First-principles data

monoclinic Si6C5Ge (space group Cm), (010) biaxial strain, ε = -3% / PET-OMAD-S (machine-learned potential) / volume: 11.2 Å³/atom
CrMoN2 (space group P-3m1), P-3m1 order with 62% unlike pairs / GGA-PBEsol (remark: doubtful: the cells may differ in a second way, such as a distortion that only some of them made, so their differences needn't come from the stated change) / volume: 8.9 Å³/atom
cubic ordered Ga0.75Al0.25N (space group P-43m) / GGA-PBE / volume: 11.5 Å³/atom
tetragonal PbGeO2 (space group P4/nmm) / rev-vdW-DF2 / volume: 17.6 Å³/atom
AgCo (space group P-6m2) / PET-OMat-S (machine-learned potential) / volume: 14.6 Å³/atom
Al3BSb2As2 (space group Pmm2) / GGA-PBEsol / volume: 23.3 Å³/atom
trigonal ordered Ge0.25Si0.75O2 (space group P321), (0001) biaxial strain, ε = -1% / rigid-ion Morse (force field) / volume: 17.4 Å³/atom
monoclinic ordered Ge0.5Si0.5O2 (space group P21), (001) biaxial strain, ε = -1.5% / PET-OMat-S (machine-learned potential) / volume: 15.0 Å³/atom
monoclinic SnZrTe4 (space group P2/m) / PBE+D3(BJ) / volume: 30.5 Å³/atom
orthorhombic Al9NiTaTi (space group Fmm2) / GGA-PBE / volume: 15.6 Å³/atom
tetragonal V2Se5 (space group I4/mmm) / GGA-PBE / volume: 34.8 Å³/atom
tetragonal CrCaF4 (space group I4/mcm), spin-polarized, FM / GGA-PBEsol / volume: 12.8 Å³/atom
orthorhombic WCoP (space group Pnma), uniaxially strained by +1% along [010] / r²SCAN / volume: 12.0 Å³/atom
trigonal ordered InSe0.75S0.25 (space group P3m1) / PBE+D3(BJ) / volume: 28.5 Å³/atom
orthorhombic MnVHf (space group Imma) / MACE-MPA-0 (machine-learned potential) / volume: 15.2 Å³/atom
monoclinic Hg2SO4 (space group P2/c), (001) biaxial strain, ε = -1% / vdW-DF2 / volume: 17.9 Å³/atom [observed: unstrained Hg2SO4 (P2/c): volume 16.59 Å³/atom (295 K, diffraction)]
trigonal SnO2 (space group P3121) / DFT-LDA / volume: 14.8 Å³/atom [observed: SnO2 (P42/mnm): volume 11.92 Å³/atom (diffraction)]
rhombohedral AlCu2Ni (space group R-3m) / GGA-PBEsol / volume: 11.9 Å³/atom
tetragonal Cr4GdSi2 (space group P42/mnm) / PBE+U / volume: 14.5 Å³/atom
tetragonal Cu2BC2 (space group I4/mmm) / GGA-PBEsol / volume: 9.4 Å³/atom
trigonal Zn2AuHf3 (space group P-3m1), uniaxially strained by +1% along [0001] / GGA-PBEsol / volume: 18.0 Å³/atom
monoclinic ordered Zr0.25Ti0.75O2 (space group Pm), uniaxially strained by -2% along [100] / GGA-PBEsol / volume: 17.2 Å³/atom
triclinic Pt2ZnCaF12 (space group P-1) / GGA-PBEsol / volume: 13.0 Å³/atom
monoclinic ordered MnS0.5Te0.5 (space group P21/m), uniaxially strained by -1.6% along [001] / GGA-PBE / volume: 20.0 Å³/atom
trigonal ordered In0.25Ga0.75Sb (space group P3m1) / GGA-PBEsol / volume: 30.1 Å³/atom
rhombohedral AlGa2InSe6 (space group R3), uniaxially strained by -2% along [0001] / PET-MAD-S 1.6 (machine-learned potential) / volume: 22.1 Å³/atom
NaNbO3 (space group Pm-3m) / GGA-PBE / volume: 12.6 Å³/atom [observed: volume 12.24 Å³/atom (diffraction)]
La-123 (Cu3LaBa2O7), (001) biaxial strain, ε = +2% / PET-MAD-S 1.6 (machine-learned potential) / volume: 14.1 Å³/atom
monoclinic Zr8C3N5 (space group C2/m), C2/m ordering, 54% unlike pairs / r²SCAN+rVV10 / volume: 12.4 Å³/atom
hexagonal Li6CSe (space group P-6m2) / GGA-PBEsol (remark: doubtful) / volume: 13.0 Å³/atom
Cd4MgTe5 (space group Imm2) / GGA-PBE / volume: 35.6 Å³/atom
bcc Li / TPSS / volume: 20.6 Å³/atom [observed: volume 21.63 Å³/atom (293 K, diffraction)]